Formula & Case & Theory & Volume [Å³/atom] & lab value \\
\hline
rock-salt zirconium nitride & -1.2% uniaxial strain parallel to [001] & HSEsol & 11.6 & unstrained ZrN (Fm-3m): volume = 11.99 Å³/atom (diffraction) \\